Calculated properties

BLYP gives rhombohedral InGa₆As₂Sb₅ in R3m a DOS near EF (about ±0.4 eV) of 0.046 states/eV per atom.
DFT-PBE predicts that a (110) thin film of CoFe (thickness ≈ 12 Å, Mn substituted for the outermost Fe) has a work function φ of 4.63 eV.
As measured, BaTe (cubic, Fm-3m) has an ionisation energy of 4.8 eV (298 K, photoelectric threshold). DFT-PBEsol predicts that a (110)-oriented B1 barium telluride surface (film thickness 9.8 Å) has an E_vac − E_VBM of 4.05 eV.
DFT (LDA) gives orthorhombic Fe₂CoCu in Pmmm a largest single-site spin moment (m_max) of 2.210 Bohr magnetons.
DFT-PBE gives a (010)-oriented orthorhombic Ga₂AlAs₃ surface in Imm2 (film thickness 6.1 Å) an E_vac − E_VBM of 5.23 eV.
DFT-PBEsol predicts that a (112̄0)-oriented rhombohedral AuAg₃ surface in R3̄m (film thickness 4.3 Å) has an average nearest-neighbor distance of 2.796 Å, a slab thickness d between the centres of the outermost atoms of 2.788 Å and a smallest interatomic separation of 2.758 Å.
DFT-r2SCAN predicts that a (001)-oriented surface of tetragonal NbGe₂ (niobium digermanide) in I4/mmm (film thickness 17.0 Å) has a DOS near EF (about ±0.2 eV) of 0.296 states/eV per atom.
DFT-PBEsol predicts that the neutral point defect W_Ge in tetragonal WMoGeSi₃ in P4mm (cell size N_atoms = 24) has a mean radial displacement of the defect's first coordination shell (positive outward) of 0.001 Å and a maximum atomic displacement in the host lattice of 0.025 Å.
PET-OMat-S (machine-learned potential) gives the neutral point defect Sᵢ in 1T-PtSSe (pure-element reservoirs, 27-atom supercell) (remark: doubtful: it includes the strain energy of another functional's geometry) a formation energy E_f of 3.40 eV.
DFT-PBE gives a (111)-oriented L12 Pt₃Mn surface (film thickness 4.5 Å) a magnetic moment per atom of 1.20 μ_B/atom.
PET-OMat-S (machine-learned potential) predicts that the neutral point defect Va_W in hexagonal VWS₄ in P6̄m2 (pure-element reservoirs, 24-atom supercell) (remark: doubtful: it includes the strain energy of another functional's geometry) has a formation energy E_f of 6.15 eV.
MACE-MPA-0+D3(BJ) (machine-learned potential) predicts that the neutral point defect Oᵢ in rock salt barium selenide in Fm3̄m (in the barium-rich limit, using a cell of 32 atoms) has a formation energy E_f of -1.12 eV.
DFT-PBEsol gives the point defect Ni_Co in tetragonal TiTaRuCo in P4mm (x_Ni = 25%) a lattice parameter along the a axis of 3.027 Å, a c of 6.157 Å, a mean distance between the dopant and its 14 nearest neighbours of 2.804 Å and a relative change in volume per atom of 0.107 %.
When Au (Fm-3m) is measured, the volume is 16.96 Å³/atom (diffraction). MACE-MPA-0 (machine-learned potential) gives cubic Au (gold) in Fm3̄m a volume per atom of 18.1 Å³ per atom.
SevenNet-l3i5 (machine-learned potential) gives monoclinic Ga₂Al₂GeO₈ in C2/m a volume per atom of 10.6 Å³ per atom.
PET-OMat-S (machine-learned potential) predicts that tetragonal Ag₂NiSn in P4/nmm (remark: without LO-TO splitting) has a highest Γ-point phonon frequency of 187 cm^-1.